Q: What does LAK give for a 2D sheet of In5GaTe2Se4 (remark: doubtful)?
A: The electron affinity χ is 4.01 eV.

Task: estimate the DFT-PBEsol result for ScZrGa2 [Pmmm, #47] (biaxial ε_∥ = +2%, (001) plane).
Answer: D(E) averaged from about 0.2 eV below to about 0.2 eV above E_F 0.730 states/eV per atom, average v_F 3.515 10⁵ m/s, E_strained − E_unstrained 5.128 meV atom⁻¹ and avg. in-plane stress (+ = tension) 2.602 GPa

Task: estimate the vdW-DF-C09 result for Mn6IrPt [P-6m2, #187] (biaxial ε_∥ = +0.5%, (0001) plane).
Answer: total density of states (TDOS) at E_F 0.770 states/eV per atom

Task: estimate the DFT-PBEsol result for a sheet of PbS (on the lattice of PbSe).
Answer: ionisation energy 4.82 eV

Q: What does DFT-PBEsol give for IrRhCo2 [Cm] (-1% uniaxial strain along [010])?
A: The computed band gap is 0.00 eV.

Q: What does HSE06@PBE give for Mg4SSe2Te [Amm2]?
A: The computed lowest direct bandgap is 2.642 eV.

Q: What does DFT-PBEsol give for ordered Si0.875Ge0.125 [P-43m, #215]?
A: The density is 2.746 g/cc, the avg. NN distance r_NN is 2.361 Å, the cell length a is 5.461 Å and the average Ge-site bond length (4 nearest neighbors) is 2.389 Å.

Q: What does DFT-PBE give for Sc5Al2Sb7 [C2/m, #12]?
A: The computed band gap is 0.00 eV.

Q: What does DFT-PBE give for ordered PbHf0.5Ti0.5O3 [Pmm2, #25] (remark: doubtful)?
A: The conduction-band effective mass is 1.15 m0.

Q: What does DFT-r2SCAN give for Li2CoTi3O8 [R-3m]?
A: The net magnetization is 0.00 Bohr magnetons per atom.

Task: estimate the r²SCAN+SOC result for NbWAl6 [P4/mmm] (at 8 GPa).
Answer: V/N 14.6 Å³/atom

Task: estimate the DFT-PBEsol result for TiSiO4 [P63].
Answer: density 1.880 g/cc, avg. NN distance r_NN 1.655 Å and cell length a 5.594 Å

Q: What does DFT-PBEsol give for HfZrNbN3 [I4mm, #107] (biaxial ε_∥ = +2%, (001) plane)?
A: The V/N is 11.6 Å³/atom.

Q: What does HSE06@PBE give for ordered GaP0.5As0.5 [Pmn21, #31] (biaxial ε_∥ = +2%, (001) plane)?
A: The computed lowest direct bandgap is 1.660 eV.
Experimentally, GaP0.5As0.5 (alloy, F-43m) has a smallest direct gap of 2.04 eV (polycrystal, 1e+17 carriers per cm³, 300 K, electroreflectance).

Q: What does LDA (VWN) give for BaAl2HfO6 [P4/mmm, #123]?
A: The conduction-band effective mass is 0.53 m0.

Q: What does rev-vdW-DF2 give for 3R-MoSe2 [R3m] (+1% biaxial strain in the (0001) plane)?
A: The E_strained − E_unstrained is 2.484 meV atom⁻¹ and the avg. in-plane stress (+ = tension) is 2.026 GPa.

Task: estimate the PET-OMat-S (machine-learned potential) result for Fe3Co2Pd [P4/mmm, #123].
Answer: lowest ω_opt(Γ) (< 0 if imaginary) 91.11 cm-1

Task: estimate the DFT-PBE result for K5CsS6 [Amm2].
Answer: ΔH_f -0.95 eV atom⁻¹

Task: estimate the DFT-r2SCAN result for Cr2O2Se [I41md, #109] (4.5 GPa).
Answer: computed band gap 0.00 eV

Task: estimate the PET-MAD-S 1.6 (machine-learned potential) result for Ga2S3 [R-3c, #167].
Answer: lowest ω_opt(Γ) (< 0 if imaginary) 70.46 cm-1

Task: estimate the DFT-PBEsol result for InTe [I4/mcm, #140].
Answer: V/N 30.5 Å³/atom
In the lab, InTe (Fm-3m) shows a volume of 29.22 Å³/atom (diffraction).

Task: estimate the DFT-PBE result for Si2CGe [Pmn21, #31] (biaxially strained by +1.5% in the (001) plane, cell otherwise fixed).
Answer: D(E) averaged from about 0.2 eV below to about 0.2 eV above E_F 0.116 states/eV per atom

Task: estimate the DFT-PBEsol result for ordered Zr0.75Ti0.25PtSi [Pm, #6] (biaxially strained by +2% in the (001) plane, cell otherwise fixed).
Answer: computed band gap 0.00 eV

Q: What does vdW-DF-C09 give for ordered LiTa0.5Nb0.5O3 [R3, #146]?
A: The direction-averaged hole mass m_h (harmonic mean) is 2.117 m0.

Task: estimate the DFT-PBE result for ordered Si0.125Ge0.875 [P3m1, #156].
Answer: density 4.767 g/cc, avg. NN distance r_NN 2.462 Å, cell length a 4.036 Å, cell length c 13.25 Å and average Si-site bond length (4 nearest neighbors) 2.448 Å

Task: estimate the PBE+rVV10L result for PbZrO3 [Pm-3m, #221] (same cell size and shape as PbTiO3).
Answer: lowest ω_opt(Γ) (< 0 if imaginary) -192.4 cm-1

Task: estimate the rev-vdW-DF2 result for HfSSe [P3m1].
Answer: cell length a 3.673 Å, cell length c 6.005 Å, density 6.854 g/cc and avg. NN distance r_NN 2.586 Å

Q: What does MACE-MPA-0 (machine-learned potential) give for TiW2NbO8 [Pmmm, #47] (uniaxial strain ∥ [010]: +1%) (remark: doubtful: it relaxed to a cell whose proportions differ from the given one's by over 8%)?
A: The V/N is 12.2 Å³/atom.

Q: What does DFT-PBE give for In3BP3Sb [P3m1, #156] (remark: doubtful: it includes the strain energy of another functional's geometry)?
A: The ΔH_f is 0.20 eV atom⁻¹.

Q: What does DFT-r2SCAN give for Zn3InGaO6 [R3m]?
A: The cell length a is 3.334 Å, the cell length c is 41.75 Å, the density is 5.910 g/cc and the avg. NN distance r_NN is 1.986 Å.

Q: What does SevenNet-l3i5 (machine-learned potential) give for K2O6BrCl [Cm]?
A: The ΔH_f is -0.70 eV atom⁻¹.

Task: estimate the DFT-r2SCAN result for MgLa2WO6 [R-3, #148] (biaxial ε_∥ = +1.2%, (11-20) plane).
Answer: cell length c 13.03 Å, density 7.656 g/cc, avg. NN distance r_NN 2.106 Å, d_min(Mg–first shell) 2.062 Å, longest Mg–X distance (X = first-shell neighbor) 2.086 Å and strain component in the direction normal to (11-20) -1.019 %